Within HSE12, VNi$_3$(100) in Pmmn, orthorhombic (8.1-Å-thick slab) is found to have a calculated energy gap of 0.00 eV.
Within HSE06+D3(BJ), a free-standing 2D crystal of InSnTe in R-3m, rhombohedral (2-layer-thick film) is found to have a calculated energy gap of 0.72 eV.
Within HSEsol, the (001) surface of CaO$_2$ (calcium peroxide) in Immm, orthorhombic (11.4-Å-thick slab) is found to have a calculated energy gap of 3.84 eV.
Ta$_5$Cr(110) in C2/m, monoclinic (9.1-Å-thick slab) was studied in mBEEF, where its calculated energy gap equals 0.00 eV.
Hf$_3$Co$_2$Ge$_3$ in Cmcm, orthorhombic was studied in PBEsol, where its calculated energy gap equals 0.00 eV.
Within HISS, AlSnS$_2$(11-20) in R-3m, rhombohedral (6.9-Å-thick slab) is found to have a calculated energy gap of 0.00 eV.
Within HISS, TaNi$_4$Ga(100) in C2/m, monoclinic (8.5-Å-thick slab) is found to have a calculated energy gap of 0.00 eV.
Within HSE06, Sc$_6$Sb$_3$AsSe$_2$(010) in C2/m, monoclinic (11.8-Å-thick slab) is found to have a calculated energy gap of 0.00 eV.
Within PBEsol, the (010) surface of Ge3Se2Te in P21/m (4.0 Å film) is found to have a calculated energy gap of 1.28 eV.
Within optB86b-vdW, YbZnSn(10-10) in P6$_3$mc, hexagonal (15.9-Å-thick slab) (remark: 4f levels left out) is found to have a calculated energy gap of 0.00 eV. Experimentally, bulk YbZnSn (P63mc) has a band gap of 0 eV (metallic, no gap).
Within PBEsol+DMFT, SrLaNiO4 in I4mm is found to have a calculated energy gap of 0.00 eV.
Ti$_3$CoSi$_2$(001) in Pnnm, orthorhombic (11.2-Å-thick slab) was studied in HSE06, where its calculated energy gap equals 0.00 eV.
Within HSE06+D3(BJ), a free-standing 2D crystal of ZrTi$_2$Sn$_2$Se$_{10}$ in C2/m, monoclinic (2-layer-thick film) is found to have a calculated energy gap of 0.79 eV.
TaMnPt$_2$(100) in I4/mmm, tetragonal (5.8-Å-thick slab) was studied in HSE03, where its calculated energy gap equals 0.00 eV.
V$_2$O$_3$ (vanadium sesquioxide) in C2/m, monoclinic was studied in EV93, where its calculated energy gap equals 0.00 eV. In the lab, V2O3 (C2/c) shows a band gap of 0.6 eV (at an unstated temperature).
WGeAs(100) in C2/m, monoclinic (12.0-Å-thick slab) was studied in HISS+SOC, where its calculated energy gap equals 0.00 eV.
SiP (silicon phosphide) in Pnnm, orthorhombic was studied in vdW-DF2, where its calculated energy gap equals 0.85 eV. When SiP (Cmc21) is measured, the band gap is 1.71 eV.
Within HSE06, TlCu$_3$Se$_2$(110) in C2/m, monoclinic (11.1-Å-thick slab) is found to have a calculated energy gap of 1.72 eV.
Within PBEsol, a (100)-oriented film of KCuO$_2$ (potassium cuprate(III)) (thickness of about 9 Å, with substitution of the outermost K by Rb) is found to have a calculated energy gap of 0.41 eV.
Within vdW-DF-C09, CaLaPd$_2$P$_2$ in C2/m, monoclinic is found to have a calculated energy gap of 0.00 eV.
Within HSE06, K$_2$TiF$_5$(100) in Immm, orthorhombic (9.9-Å-thick slab) is found to have a calculated energy gap of 2.37 eV.
HfZrMoIr(110) in F-43m, cubic (4.6-Å-thick slab) was studied in HSE06, where its calculated energy gap equals 0.00 eV.
NaCd$_4$P$_3$(11-20) in R-3m, rhombohedral (6.5-Å-thick slab) was studied in sX-LDA, where its calculated energy gap equals 0.24 eV. When NaCd4P3 (R-3m) is measured, the band gap is 1.0 eV (nanostructure, diffuse reflectance).
Sr$_3$CaZr$_4$O$_{12}$ in P-42m, tetragonal was studied in HSE06, where its calculated energy gap equals 5.30 eV.